DFT results

r²SCAN+D4 predicts that In$_{4}$SbP$_{3}$ [#8] has a volume of 27.6 Å³ per atom.
MACE-MPA-0 (machine-learned potential) predicts that Na$_{2}$Ga$_{2}$O$_{2}$SSe [#6] (under biaxial strain of -2% in the (001) plane) has a volume of 19.3 Å³ per atom.
MACE-MPA-0 (machine-learned potential) predicts that Cd$_{4}$BeTe$_{5}$ [#160] (uniaxial strain ∥ [0001]: +1%) has a volume of 33.9 Å³ per atom.
r2SCAN gives CdHgZn4S4Se2 [Cm] a volume of 22.4 Å³ per atom.
r2SCAN predicts that TiNbSi [#129] has a volume of 16.5 Å³ per atom.
When ScCuO2 (R-3m) is measured, the volume is 12.75 Å³/atom (diffraction). rigid-ion Morse (force field) predicts that delafossite ScCuO2 [R-3m] has a volume of 12.7 Å³ per atom.
When unstrained TaRh3 (Pm-3m) is measured, the volume is 14.38 Å³/atom (diffraction). HISS+SOC gives L12 TaRh$_{3}$ [#221] (uniaxial strain ∥ [001]: -2.4%) a volume of 14.0 Å³ per atom.
HSE06 gives Sr3Ca5N4F4 [Cm] a volume of 17.0 Å³ per atom.
r²SCAN+SOC gives MoSi$_{5}$C$_{6}$ [#156] a volume of 10.8 Å³ per atom.
Experimentally, unstrained AlSb (F-43m) has a volume of 28.86 Å³/atom (diffraction). MACE-MPA-0 (machine-learned potential) gives aluminium antimonide [#194] (under biaxial strain of +1% in the (0001) plane) a volume of 23.8 Å³ per atom.
PET-MAD-S 1.6 (machine-learned potential) gives sodium azide [#140] a volume of 12.5 Å³ per atom.
Measurements on unstrained MoIr3 (P63/mmc) find a volume of 14.29 Å³/atom (diffraction). r2SCAN predicts that D019 MoIr$_{3}$ (under biaxial strain of +2.4% in the (11-20) plane) has a volume of 14.9 Å³ per atom.
PBEsol predicts that AgCuAu$_{2}$ [#25] has a volume of 15.6 Å³ per atom.
PBEsol+D3 gives Al$_{3}$PSb$_{2}$ [#44] (under biaxial strain of +1.5% in the (001) plane) a volume of 26.3 Å³ per atom.
r2SCAN gives RbK2ReO4 [I-4] (-0.8% (001) biaxial strain) a volume of 19.3 Å³ per atom.
SevenNet-l3i5 (machine-learned potential) gives Ti2GaS [R3m] a volume of 16.1 Å³ per atom.
CHGNet 0.3.0 (machine-learned potential) gives PdIn [#166] a volume of 19.0 Å³ per atom.
MACE-MPA-0 (machine-learned potential) gives Ba$_{2}$Sb$_{2}$O$_{2}$Te$_{3}$ [#12] a volume of 30.5 Å³ per atom.
PBEsol predicts that Mg2AuN [R3m] has a volume of 14.2 Å³ per atom.
SevenNet-l3i5 (machine-learned potential) gives Cu$_{2}$Tl$_{2}$Se$_{3}$S [#5] (at p = 4 GPa) a volume of 23.8 Å³ per atom.
r²SCAN+rVV10 gives ScLuTe3 [Cmc21] a volume of 31.9 Å³ per atom.
Measurements on Ti2Sn (P63/mmc) find a volume of 17.81 Å³/atom (diffraction). PET-OMAD-S (machine-learned potential) gives Ti$_{2}$Sn [#194] a volume of 17.7 Å³ per atom.
r2SCAN predicts that BeCu$_{2}$GeS$_{4}$ [#121] has a volume of 17.1 Å³ per atom.
LDA gives CsNa$_{2}$TlCl$_{4}$ [#10] a volume of 26.6 Å³ per atom.